Calculated properties

NbAg3S2Se2 (Cmm2); PET-OMat-S (machine-learned potential); G_VRH: 13.24 GPa; E_Hill: 33.41 GPa; ν_H: 0.262; longitudinal wave velocity of the polycrystalline aggregate: 2.999 km s⁻¹; isotropic aggregate V_S: 1.704 km s⁻¹; Debye temperature from elastic constants: 183.4 K
Pb2CaS3 (I4/mmm); WC; electron band mass: 0.23 m0
Pb2SeTe (Fd-3m); GGA-PBEsol; theoretical energy band gap: 0.41 eV; vs expt.: PbSe0.5Te0.5 (alloy, Fm-3m): band gap 0.3 eV (300 K, optical gap)
Pd3Fe5Mn2 (P2/m); optB86b-vdW (remark: doubtful); theoretical energy band gap: 0.00 eV